CoPt4Ni3Si8 (Pm), +2.4% uniaxial strain along [001], other dimensions held / GGA-PBE / density of states within about 0.4 eV of the Fermi level 0.298 states/eV per atom / energy relative to the unstrained cell 6.109 meV/atom / uniaxial stress, positive in tension 5.846 GPa
Sb2GaN3 (Cm) / GGA-PBEsol / hole mass (harmonic mean over directions) 0.746 m_e
SiGe (P-3m1), +1.5% biaxial strain in the (0001) plane / LAK / energy relative to the unstrained cell 6.422 meV/atom / mean in-plane stress, positive in tension 3.022 GPa
Fe6GeSi (P4/mmm) / RPBE / magnetic moment 1.59 μB per atom
RuSTe (Cm) / GGA-PBEsol / lattice constant a 18.63 Å / lattice constant b 3.707 Å / lattice constant c 5.138 Å / density 7.324 g/cm³ / mean distance to the nearest neighbour 2.402 Å / β of the conventional cell 91.03 °
Ga2AlB3N6 (P3m1) / r2SCAN+rVV10 / density of states within about 0.4 eV of the Fermi level 0.256 states/eV per atom
Ga2SiTe (P3m1), -1% biaxial strain in the (0001) plane / PET-OMat-S+D3(BJ) (machine-learned potential) / energy relative to the unstrained cell 2.134 meV/atom / mean in-plane stress, positive in tension -1.381 GPa
CuO (P42/mmc), +1.5% biaxial strain in the (001) plane, other dimensions held / LDA (remark: without LO-TO splitting) / highest zone-center phonon 549 cm⁻¹; vs lab value: unstrained CuO (monoclinic (tenorite), C2/c): highest zone-centre phonon 625 cm⁻¹ (powder, 300 K, Raman spectroscopy)
zinc-blende cadmium telluride (F-43m) / HSE06 / computed smallest direct gap 1.409 eV; vs lab value: band gap 1.56 eV (zincblende, 300 K)
Co3Fe (Pm-3m) / EAM (force field) / volume 11.3 Å³ per atom
Cu-Co-Sn compound Cu2CoSn (Fm-3m), at 8 GPa / GGA-PBEsol / volume 12.6 Å³ per atom
silver(I) nitrate (R-3c) / LDA / volume 11.8 Å³ per atom; vs lab value: AgNO3 (Pbca): volume 12.97 Å³/atom (diffraction)
ZrSiN2O (Cc) / mBJ / hole mass (harmonic mean over directions) 2.507 m_e
Al2CS (R3m), +2% uniaxial strain along [11-20], other dimensions held / GGA-PBE / energy relative to the unstrained cell 4.225 meV/atom / uniaxial stress, positive in tension 4.169 GPa
silver copper manganese antimonide (AgCuMn2Sb2) (P-4m2), +1.5% biaxial strain in the (001) plane / GGA-PBE / density of states within about 0.2 eV of the Fermi level 0.521 states/eV per atom / largest spin moment on one atom 3.519 μB
t-zirconium dioxide, +1.2% biaxial strain in the (001) plane / rigid-ion Morse (force field) (remark: doubtful) / volume 11.2 Å³ per atom; vs lab value: unstrained ZrO2 (P42/nmc): volume 11.16 Å³/atom (diffraction)
SnGeSb4Te8, sheet, -0.8% uniaxial strain in its plane, at right angles to a shortest lattice vector / GGA-PBE / lattice constant a 4.316 Å / lattice constant b 7.412 Å / mean distance to the nearest neighbour 2.993 Å / height between the outermost atoms 11.38 Å / shortest distance from Ge to its first shell of neighbours 2.796 Å / longest distance from Ge to its first shell of neighbours 2.838 Å
manganese copper cobalt germanide (Mn2CuCoGe2) (P-6m2) / MACE-MPA-0 (machine-learned potential) / bulk modulus 119 GPa
zinc hexafluorostannate (Pm), -3% biaxial strain in the (100) plane / PBE0@PBE / computed smallest direct gap 4.909 eV
Ge4Si3C (Cm), -3.6% biaxial strain in the (001) plane / GGA-PBEsol / volume 17.9 Å³ per atom
AlB6N7 (Fmm2), at 2 GPa / GFN1-xTB (tight binding) / computed smallest direct gap 3.422 eV
Be2AlN2Cl (P-6m2) / r²SCAN / electron effective mass 0.56 electron masses
titania (P3_121), +3.6% biaxial strain in the (0001) plane, other dimensions held / GFN1-xTB (tight binding) / energy relative to the unstrained cell 16.10 meV/atom / mean in-plane stress, positive in tension 4.010 GPa
MoIrO6 (P4/mmm) / GGA-PBEsol / density of states at the Fermi level 0.361 states/eV per atom